Computed values

When tetragonal Sc<sub>2</sub>CN (P4/mmm, no. 123) is calculated with PET-MAD-S 1.6 (machine-learned potential), the formation energy per atom is -1.25 eV per atom.

When CuPt-ordered In<sub>2</sub>PAs is calculated with PET-OMat-S+D3(BJ) (machine-learned potential), the formation energy per atom is -0.17 eV per atom.

We ran DFT-PBE on beta-WB (Cmcm) (remark: doubtful: it includes the strain energy of another functional's geometry) and found that its formation energy per atom is -0.38 eV per atom. Experimentally, WB (tetragonal, I41/amd) has a formation enthalpy of -66.1 kJ/mol (298 K).

When tetragonal La<sub>2</sub>YAlO<sub>6</sub> (P4/mmm, no. 123) is calculated with DFT (LDA) (remark: doubtful: it includes the strain energy of another functional's geometry), the formation energy per atom is -3.47 eV per atom.

When cubic Ca<sub>3</sub>PbF<sub>8</sub> (Pm-3m, no. 221) is calculated with PBEsol+D3, the formation energy per atom is -3.87 eV per atom.

When tetragonal TiTaRu<sub>2</sub> (P4/mmm, no. 123) is calculated with DFT-PBE, the formation energy per atom is -0.53 eV per atom.

We ran DFT-PBEsol on CoPt (Pm-3m) and found that its formation energy per atom is 0.13 eV per atom. Experimentally, CoPt (P4/mmm) has a formation enthalpy of -25 kJ/mol (thermochemical compilation).

We ran WC on trigonal SrCaCu<sub>2</sub>Sb<sub>2</sub> (P-3m1, no. 164) (remark: doubtful: it includes the strain energy of another functional's geometry) and found that its formation energy per atom is -0.71 eV per atom.

We ran DFT (LDA) on monoclinic KH<sub>2</sub>PO<sub>3</sub>Te (Cm, no. 8) and found that its formation energy per atom is -1.59 eV per atom.

When a 2D form of InSb<sub>3</sub>Se<sub>6</sub> is calculated with DFT-PBEsol, the formation energy per atom is -0.30 eV per atom.

We ran DFT-PBEsol on TiTa (P-6m2) (remark: doubtful: it includes the strain energy of another functional's geometry) and found that its formation energy per atom is 0.17 eV per atom.

We ran DFT-r2SCAN on CsInMo2O8 (P-3m1) (remark: doubtful: it includes the strain energy of another functional's geometry) and found that its formation energy per atom is -2.20 eV per atom.